{"formula": "NbSe2", "case": "sheet, -0.75% biaxial strain in its plane", "xc": "r²SCAN", "work function Φ [eV]": 5.69}
{"formula": "ZnCdO₂", "sg": "P4/mmm", "xc": "PBEsol", "elastic stiffness constant C44 [GPa]": 56.90, "Voigt-Reuss-Hill Poisson ratio ν_VRH": 0.347, "polycrystalline longitudinal elastic wave velocity vl [km s⁻¹]": 5.583, "vt (polycrystal) [km s⁻¹]": 2.701, "Debye temperature ΘD from the average sound velocity [K]": 399.2}
{"formula": "Sr₂RuNbO₆", "sg": "P4/mmm", "case": "-2% uniaxial deformation along [001]", "xc": "PBEsol", "average Poisson strain [%]": 0.485}
{"formula": "BaCa₂F₆", "sg": "P-3m1", "case": "(0001) biaxial strain, ε = -1.6%", "xc": "PBEsol", "theoretical band gap [eV]": 6.61}
{"formula": "SnGeSe₄", "sg": "P-3m1", "case": "+1.2% uniaxial deformation along [0001]", "xc": "rev-vdW-DF2", "N(E) within ~0.2 eV of EF [states/eV per atom]": 0.298, "E(ε) − E(0) [meV per atom]": 0.238, "applied uniaxial stress (σ > 0 for tension) [GPa]": 0.218}
{"formula": "HfTiNb2C2N2", "sg": "P3m1", "case": "+1% uniaxial strain along [11-20]", "xc": "r²SCAN", "cell volume per atom [A^3/atom]": 11.0}
{"formula": "WMo₃Se₈", "sg": "Pmm2", "case": "+1.2% [100]/[010] shear strain", "xc": "PBEsol0", "theoretical band gap [eV]": 1.89}
{"formula": "SnGeSi₂O₈", "sg": "P3", "case": "(0001) biaxial strain, ε = +0.8%", "xc": "PBE+D3", "cell volume per atom [A^3/atom]": 18.0}
{"formula": "orthorhombic perovskite sodium magnesium fluoride", "case": "+3% uniaxial deformation along [100]", "xc": "PBEsol", "electron effective mass [mₑ]": 0.53}
{"formula": "A15 Nb₃Ir", "case": "(001) biaxial strain, ε = +2.4%", "xc": "r²SCAN", "cell volume per atom [A^3/atom]": 17.6, "experiment": "unstrained Nb3Ir (Pm-3n): volume = 16.92 Å³/atom (diffraction)"}
{"formula": "PtHgSeTe", "sg": "P4/mmm", "xc": "optB88-vdW", "formation enthalpy [eV atom⁻¹]": 0.04}
{"formula": "P-copper tungsten sulfide", "case": "(001) biaxial strain, ε = +1.5%", "xc": "PBE+D3(BJ)", "lattice parameter along the a axis [Å]": 5.460, "lattice parameter c [Å]": 5.020, "mass density [g cm⁻³]": 4.873, "mean NN distance [Å]": 2.265, "shortest W–neighbor distance in the first coordination shell [Å]": 2.244, "maximum first-shell bond length around tungsten [Å]": 2.244, "experiment": "unstrained Cu2WS4 (P-42m): a = 5.415, c = 5.255 Å (powder XRD)"}